DFT results

When B1 sodium bromide (P = 6 GPa) is calculated with PBE0@PBE, the computed band-gap energy is 6.8 eV. Experiment gives NaBr (Fm-3m) at ambient pressure an optical gap of 6.7 eV (lowest absorption peak).
When Sb₇Sn [R-3] is calculated with PBE, the computed band-gap energy is 0.0 eV.